Computed values

Compound & Space group & Case & Method & Calculated electronic band gap [eV] & measured \\
\hline
Cu$_2$MgSiS$_4$ & I-42m, No. 121 & - & HSE06 & 2.98 & Cu2MgSiS4 (Pmn21): band gap 3.2 eV (powder, UV/Vis/NIR diffuse reflectance) \\
monazite-type LaAsO$_4$ & - & - & DD-RSH-CAM with spin-orbit coupling & 8.16 & - \\
GeAs$_4$S$_8$ & F-43m, No. 216 & - & HSE06 & 1.46 & - \\
α-BiFeO$_3$ & - & - & HSE06 & 3.41 & - \\
strontium titanium oxide (Sr$_4$Ti$_3$O$_{10}$) & I4/mmm, No. 139 & start: r²SCAN & GW (G0W0@r²SCAN) & 3.68 & Sr4Ti3O10 (I4/mmm): band gap 3.39 eV (film, 49.3 nm, in the basal plane, ellipsometry and reflectivity) \\
strontium magnesium tungsten oxide (Sr$_2$MgWO$_6$) & I4/m, No. 87 & - & HSE06 & 4.48 & optical gap 3.6 eV (onset of absorption, approximate) \\
zinc hafnium oxide (ZnHfO$_3$) & R3c, No. 161 & - & HSE06 & 5.38 & - \\
zirconium tantalum nitride (ZrTa$_{63}$N$_{64}$) & Fm-3m, No. 225 & - & r2SCAN & 0.00 & - \\